Simulation summary

We ran PBE on the (100) surface of Pb7S6Se (C2/m) (8.6 Å film) and found that its ionization energy is 4.68 eV.
When ordered GeS0.25Te0.75 (Pm, no. 6) is calculated with rVV10, the formation energy is -0.16 eV/atom.
We ran PBE0@PBE on neutral C_Si (site 3 of 4) in ordered Sn0.2Si0.8C (R3m, no. 160) (calculated in a cell of 40 atoms) and found that its computed widest gap near the Fermi level is 2.258 eV and its computed gap between filled and empty levels is 2.258 eV.
We ran r2SCAN on the (111) surface of antifluorite Na2S (Fm-3m) (3.8 Å film) and found that its electron affinity is 1.28 eV.
We ran LDA on neutral S_Hf in a sheet of hafnium(IV) sulfide (calculated in a cell of 36 atoms) (remark: doubtful) and found that its ionization energy is 6.45 eV.
When the (100) surface of HfTiO4 (P21) (14.6 Å film) is calculated with PBE, the ionization energy is 7.29 eV.
When H_O (site 3 of 3) in titanium(IV) oxide (C222_1, no. 20) (site fraction 1/24) is calculated with PBE, the lattice constant a is 5.962 Å, the lattice constant b is 10.22 Å, the lattice constant c is 9.702 Å, the mean distance from the doped site to its 2 nearest neighbours is 1.824 Å and the change in volume per atom is -0.004 %.
We ran LDA on neutral V_In in ordered In0.5Ga0.5N (P-4m2, no. 115) (32-site supercell, all Δμ = 0 relative to the elemental phases) (remark: doubtful: it includes the strain energy of another functional's geometry) and found that its formation energy is 6.32 eV.
When a 2D sheet of CdCl2-type cobaltous chloride (3-layer stack) is calculated with HSE06, the electron affinity is 4.42 eV.
When a (11-20)-oriented Ga2NAs surface (R3m, no. 160) (film thickness 7.2 Å) is calculated with r2SCAN (remark: doubtful: it includes the strain energy of another functional's geometry), the surface energy is 0.25 J/m2.
We ran WC on chromium silicon tritelluride (R-3, no. 148) and found that its largest spin moment on one atom is 2.849 μB. Experiment gives it an ordered moment of 2.8 μB (rhombohedral van der Waals layered, single crystal, for Cr, 2 K, isothermal magnetization).
When a (100)-oriented ordered MoSi0.5Ge0.5 surface (P2_1, no. 4) (film thickness 14.8 Å) is calculated with PBE, the density of states within about 0.2 eV of the Fermi level is 0.725 states/eV per atom.